compound; symmetry; case; theory; remark; result; lab value
Ta2NbWO6; R3; -; HSE06; -; E_form -1.92 eV atom⁻¹; -
Hg4S3Te; R3m; -; LDA; doubtful: it includes the strain energy of another functional's geometry; E_form -0.16 eV atom⁻¹; -
Ba2GaNbO6; Fm-3m; -; PET-OMAD-S (machine-learned potential); -; "isotropic shear modulus μ (Hill approximation) 83.08 GPa; polycrystalline Young's modulus (Hill) 212.1 GPa; elastic constant C11 238.7 GPa; elastic constant C12 118.0 GPa; elastic constant C44 102.9 GPa; VRH Poisson's ratio 0.277"; -
Sn2Sb2Te2Se3; Cm; -; PBEsol+D3(BJ); doubtful: the cell and its end members may not have kept one structure; ΔE_mix vs. Cm Sn2Sb2Se5 and Cm Sn2Sb2Te5 16.53 meV atom⁻¹; -
ZnTe; P3m1; -; Stillinger-Weber (force field); -; mean atomic volume 28.4 Å^3/atom; ZnTe (F-43m): volume 28.22 Å³/atom (diffraction)
Cu3PSe4; P-43m; +1% biaxial strain in (001), no Poisson relaxation; GGA-PBEsol; -; "electronic density of states near the Fermi level (within about 0.2 eV) 0.353 states/eV per atom; strain energy per atom 2.000 meV atom⁻¹; average in-plane normal stress (+ tensile, − compressive) 1.506 GPa"; -
Ba2ZrTiO6; Fm-3m; -; PBE0; -; calculated direct band gap 4.637 eV; -
In2Ga5As7; R3m; -; GGA-PBEsol; -; E_form -0.26 eV atom⁻¹; -